DFT results

Compound & Space group & Case & Theory & Remark & Calculated smallest direct gap [eV] & experiment \\
\hline
Ba3 O9 Sn1 Ti2 & Cmmm, No. 65 & ε_[100] = +1.2%, uniaxial & r2SCAN+D3(BJ)-ATM & - & 2.740 & - \\
phosgenite-type Pb$_2$CO$_3$Br$_2$ & - & - & HSE06@PBE & - & 3.739 & - \\
24R-SiC & - & - & GGA-PBE & - & 2.823 & SiC (3C, F-43m): smallest direct gap 6.0 eV (298 K) \\
Mo3 Se8 W1 & Pmm2, No. 25 & (010) in-plane biaxial strain of +1.5%, no out-of-plane cell relaxation & r2SCAN+rVV10 & - & 1.272 & - \\
trigonal Se & - & uniaxially strained by +2% along [11-20], zero transverse strain & PBE+D3(BJ) & doubtful: it relaxed to a cell whose proportions differ from the given one's by over 8% & 0.535 & unstrained Se (P3221): smallest direct gap 1.95 eV (at an unstated temperature) \\
Al1 Ga1 N2 & P3m1, No. 156 & (0001) in-plane biaxial strain of +1% & SCAN & - & 2.926 & - \\
C4 Ge1 Si5 & I-4, No. 82 & - & rev-vdW-DF2 & - & 1.097 & - \\
Hf1 Mg1 O3 & P4mm, No. 99 & - & r²SCAN & - & 3.026 & - \\
O4 Ti1 Zr1 & P2$_1$/m, No. 11 & at 5 gigapascals & GLLB-SC & - & 5.147 & O4 Ti1 Zr1 (alloy, Pbcn) at ambient pressure: band gap 3.65 eV (diffuse reflectance at room temperature) \\
Cd1 Te2 Zn1 & R3m, No. 160 & - & GGA-PBEsol & - & 0.530 & - \\
cubic perovskite LaAlO$_3$ & - & (111) in-plane biaxial strain of +2% & GW (G0W0 from PBE) & - & 4.761 & unstrained LaAlO3 (R-3c): band gap 5.6 eV (single crystal, optical measurement) \\
Ca2 Hf1 O6 Sn1 & Fm-3m, No. 225 & constrained to the Sr$_2$HfSnO$_6$ lattice & revPBE & - & 3.097 & - \\
O2 Sn1 & P3$_1$21, No. 152 & - & GW (G0W0 from PBE) & - & 3.331 & O2 Sn1 (P42/mnm): band gap 3.6 eV (0 K) \\
β-quartz GeO2 & P6222 & - & RPBE & - & 3.179 & GeO2 (rutile, P42/mnm): band gap 4.6 eV (single crystal, spectroscopic ellipsometry) \\
Br1 Cs1 & P6$_3$/mmc, No. 194 & - & PBE0 & - & 5.944 & Br1 Cs1 (CsCl type, Pm-3m): band gap 7.3 eV (mostly low-temperature values) \\
O3 Pb1 Ti1 & Pm-3m, No. 221 & at 5 gigapascals & WC & - & 1.565 & - \\
Al1 As3 Ga5 P3 & Pm, No. 6 & (010) in-plane biaxial strain of +3.6%, no out-of-plane cell relaxation & PBE0@PBE & - & 1.667 & - \\
Al4P3As & R3m & - & r²SCAN & - & 2.621 & - \\
Ba2 Hf1 O6 Ti1 & Fm-3m, No. 225 & - & r²SCAN & - & 2.942 & - \\
Ru1 Si1 & P2$_1$3, No. 198 & constrained to the CoSi lattice & LDA & - & 0.260 & - \\
hexagonal Ge2Sb2Te5 & P-3m1 & +1% uniaxial strain along [11-20] & rev-vdW-DF2 & - & 0.258 & unstrained Ge2Sb2Te5 (hexagonal, P-3m1): optical gap 0.5 eV \\
Ag5 Cl2 P1 S4 & Amm2, No. 38 & sheared by +3.38% between the [001] and [100] axes & PBE0@PBE & - & 3.633 & - \\
Mg2 O6 Si1 Ti1 & R3, No. 146 & at 6 gigapascals & r2SCAN0 & - & 6.320 & - \\
HgAs2O6 & P-31m & +2.25% biaxial strain in the (0001) plane & HSE06@PBE & - & 2.921 & - \\
Na3BiO4 & I-42m & - & HSE & - & 3.028 & Na3BiO4 (monoclinic, P2/c): band gap 2.61 eV (powder) \\
rocksalt SrTe & Fm-3m, No. 225 & ε_[111] = +2%, uniaxial & PBE0@PBE & - & 3.989 & unstrained SrTe (Fm-3m): smallest direct gap 3.6 eV (optical spectroscopy) \\
4H-Si & - & (11-20) in-plane biaxial strain of +1% & rSCAN & - & 1.377 & unstrained Si (Fd-3m): smallest direct gap 3.37 eV (0 K, at Gamma point) \\
ScGe2SbTe5 & P3m1 & +1.5% biaxial strain in the (0001) plane & GLLB-SC & - & 0.693 & - \\
LiHSbNbO6 & R3 & - & GGA-PBE & - & 2.934 & - \\
Cd1 S4 Zn3 & Cm, No. 8 & at 12 gigapascals & HSE06@PBE & - & 3.235 & Cd0.25Zn0.75S (alloy, P63mc): band gap 3.2 eV (film, optical absorption) \\
O8 Ti3 Zr1 & C222, No. 21 & - & HSE03 & - & 3.491 & - \\
Li1 Rb2 S4 V1 & Fddd, No. 70 & constrained to the Cs$_2$LiVS$_4$ lattice & GGA-PBEsol & - & 1.585 & - \\